DFT results

- SiGe (space group P21/m), -2.4% biaxial strain in the (001) plane: GFN1-xTB (tight binding) calculated energy band gap 0.00 eV; vs lab value: Si0.5Ge0.5 (alloy, amorphous): optical gap = 1.45 eV (film, hydrogenated a-Si,Ge:H, about 50 at.% Ge, glow discharge, Tauc plot)
- titanium dioxide-II (space group Pbcn, orthorhombic): r²SCAN calculated energy band gap 3.01 eV; vs lab value: TiO2 (Pbcn): band gap = 3.18 eV (powder, nanostructure, valence-loss EELS and UV-VIS diffuse reflectance)
- PbSnSSe (space group R3m), +0.8% biaxial strain in the (0001) plane: LAK (remark: doubtful: it relaxed to a cell whose proportions differ from the given one's by over 8%) calculated energy band gap 1.18 eV
- Hf3ZrC4 (space group Cmmm), -1.5% uniaxial strain along [100]: rev-vdW-DF2 calculated energy band gap 0.00 eV
- trigonal TaSnS2Se2 (space group P3m1, trigonal): r²SCAN calculated energy band gap 0.00 eV
- orthorhombic ordered Cs0.5Rb0.5Ag2I3 (space group Amm2, orthorhombic), uniaxial strain ∥ [010]: +2.4%: GGA-PBEsol calculated energy band gap 2.22 eV
- tetragonal ordered Sr0.5Ca0.5TiO3 (space group I-42m, tetragonal), at a pressure of 6 GPa: HSEsol calculated energy band gap 3.72 eV
- tetragonal CsAuBr3 perovskite (space group I4/mmm): r²SCAN calculated energy band gap 0.67 eV; vs lab value: optical gap = 1.6 eV (distorted perovskite, optical reflectivity)
- orthorhombic germylene (space group P212121, orthorhombic): GW (G0W0 from PBE) calculated energy band gap 1.67 eV
- orthorhombic RuMo3Si8 (space group Cmmm, orthorhombic), uniaxial strain ∥ [010]: -2%: GGA-PBEsol calculated energy band gap 0.00 eV
- monoclinic Lu4AlNbO10 (space group Cc, monoclinic), +4.5% (001) biaxial strain: HSE03 calculated energy band gap 4.90 eV
- rhombohedral InAlO3 (space group R3c, rhombohedral), +0.5% (10-10) biaxial strain: HSE06@PBE calculated energy band gap 3.77 eV
- trigonal NbW2MoS8 (space group P3m1, trigonal), at a pressure of 1 GPa: rVV10 calculated energy band gap 0.00 eV
- monoclinic ordered Sc2Hf0.5Zr0.5SiO7 (space group Cm, monoclinic): HSEsol calculated energy band gap 6.54 eV
- monoclinic ordered AlP0.375As0.625 (space group Pm, monoclinic): HSE06@PBE calculated energy band gap 1.96 eV
- orthorhombic Li3RuC4 (space group Immm, orthorhombic), same cell size and shape as Sc3RuC4: r²SCAN calculated energy band gap 0.00 eV
- tetragonal germanium diselenide (space group I-42d, tetragonal), uniaxial ε_[001] = +4.5%, ε⊥ = 0: HSE06 calculated energy band gap 2.54 eV; vs lab value: unstrained GeSe2 (amorphous): optical gap = 2.18 eV (298 K, Tauc gap)
- rhombohedral Ag4AsF (space group R-3m, rhombohedral): PBE+D3(BJ) calculated energy band gap 0.00 eV
- Hf3Ta2Se8Te2 (space group P3m1), at 1 GPa: GGA-PBEsol calculated energy band gap 0.00 eV
- orthorhombic ordered KTa0.5Nb0.5O3 (space group Amm2, orthorhombic): LDA calculated energy band gap 1.98 eV; vs lab value: KTa0.5Nb0.5O3 (alloy): band gap = 3.6 eV
- rhombohedral Li2HgSi2O6 (space group R-3, rhombohedral): LDA calculated energy band gap 1.47 eV
- monoclinic ordered In0.5GaAl0.5O3 (space group Cm, monoclinic), (001) biaxial strain, ε∥ = +1.5%, ε⊥ = 0: GGA-PBEsol calculated energy band gap 2.12 eV
- hexagonal ordered W0.75Mo0.25Se2 (space group P-6m2, hexagonal): GFN1-xTB (tight binding) calculated energy band gap 1.10 eV
- Ga5AlP3As3 (space group Pmm2): HSE06@PBE calculated energy band gap 2.03 eV
- Pt3Ni3Ge2Si (space group Pm), -3% biaxial strain in the (001) plane: GGA-PBEsol calculated energy band gap 0.00 eV
- monoclinic Ba2LaTaO6 (space group C2/m, monoclinic): LDA calculated energy band gap 3.54 eV
- orthorhombic B3N2P (space group Imm2, orthorhombic), shear strain of +1.5% between the [001] and [100] directions: GW (G0W0 from PBE) calculated energy band gap 1.76 eV
- rhombohedral ordered Sn0.5Ge0.5S0.25Se0.75 (space group R-3m, rhombohedral), +2.4% (0001) biaxial strain: HSEsol calculated energy band gap 0.00 eV
- PdPtSe2S2, atomically thin sheet, ε = +2.25% along the shortest lattice translation, zero transverse strain: HSE06@PBE calculated energy band gap 1.95 eV
- rock-salt tin selenide, uniaxial strain ∥ [001]: -1.5%: LDA calculated energy band gap 0.00 eV; vs lab value: unstrained SnSe (phase not stated): band gap = 0.9 eV (indirect, bulk)
- trigonal InAl5N6 (space group P3m1, trigonal): r²SCAN calculated energy band gap 1.87 eV
- anatase hafnium oxide, shear strain of +2.4% between the [110] and [001] directions: GGA-PBEsol calculated energy band gap 4.40 eV; vs lab value: unstrained HfO2 (monoclinic, P21/c): band gap = 5.7 eV